| formula | space group | system | experiment | theory | remark | result |
|---|---|---|---|---|---|---|
| AuC2N3 | Cmcm | +2.4% biaxial strain in the (001) plane, other dimensions held | - | HSE06+D3 | - | theoretical direct band gap 3.934 eV; elastic strain energy 0.299 meV per atom; average of the two in-plane principal stresses (tension taken as positive) 0.421 GPa |
| Al2 O3 | R3m | (10-10) biaxial strain, ε∥ = +2.4%, ε⊥ = 0 | - | rigid-ion Morse (force field) | - | elastic strain energy 15.11 meV per atom; average of the two in-plane principal stresses (tension taken as positive) 10.70 GPa |
| KO3Cl phase II | - | - | KO3Cl (P21/m): volume 17.05 Å³/atom (diffraction) | PBEsol | - | cell volume per atom 16 Å³ per atom |
| Al1 In1 Te3 | C2/m | - | - | BEEF-vdW | - | cell volume per atom 37 Å³ per atom |
| Ag1 Ba2 Li1 P2 | C2/m | - | - | PBEsol | - | hole effective mass mh* harmonically averaged over directions 0.226 m0; GH 33.47 GPa; aggregate Young's modulus Y (VRH) 82.13 GPa; highest Gamma-point phonon wavenumber of the calculated cell 380.9 cm^-1; E_mix (ref. BaAgP and BaLiP, both P63/mmc) -0.248 meV per atom; polycrystalline Poisson's ratio ν (Hill average) 0.227 |
| As7 Ga2 In5 | R3m | in the unit cell of In5Ga2P7 | - | HSE06 | - | theoretical direct band gap 0.956 eV |
| Ca1 Cl6 Li2 Mg1 | R3 | - | - | PBEsol | - | stiffness matrix element C33 54.93 GPa; stiffness matrix element C44 17.66 GPa; polycrystalline Poisson's ratio ν (Hill average) 0.292; vL (polycrystal) 4.864 km/s; S-wave velocity of the polycrystalline material 2.635 km/s; θD from elastic constants 316.9 K |
| TiWV2Ge2 | P4mm | - | - | PET-MAD-S 1.6 (machine-learned potential) | doubtful: the cell is unstable against strain in DFT | bulk modulus 180 GPa |
| As1 Cs4 P1 Rb2 | P-6m2 | - | - | PBEsol | - | cell volume per atom 43 Å³ per atom |
| RuAg4 | R-3m | - | - | HISS | - | magnetic moment 0.4 Bohr magnetons per atom |
| beta-V2O5 | P21/m | - | V2O5 (Pmmn): smallest direct gap 2.3 eV (powder, diffuse reflectance) | HSEsol | - | theoretical direct band gap 3.156 eV |
| Ag1 Pd1 Pt1 Zn1 | I4/mmm | - | - | PBEsol | - | stiffness matrix element C33 193.1 GPa; stiffness matrix element C44 90.08 GPa; polycrystalline Poisson's ratio ν (Hill average) 0.375; vL (polycrystal) 4.238 km/s; S-wave velocity of the polycrystalline material 1.895 km/s; θD from elastic constants 259.7 K |
| C1 Ge1 Si2 | Pmm2 | under uniaxial strain of -2.25% in the [010] direction | - | PET-MAD-S 1.6 (machine-learned potential) | - | cell volume per atom 15 Å³ per atom |
| Pb2 S2 Se1 Sn2 Te1 | Pm | - | - | r²SCAN+rVV10 | without LO-TO splitting | top zone-centre optical mode 267 cm^-1 |
| fergusonite LaNbO4 | C2/c | under uniaxial strain of +0.8% in the [001] direction | unstrained LaNbO4 (C2/c): volume 13.95 Å³/atom (diffraction) | SevenNet-0 (machine-learned potential) | - | cell volume per atom 15 Å³ per atom |
| Mg4 N6 P1 Sb1 | Cm | - | - | HSE06 | - | theoretical direct band gap 3.949 eV; hole effective mass mh* harmonically averaged over directions 1.323 m0 |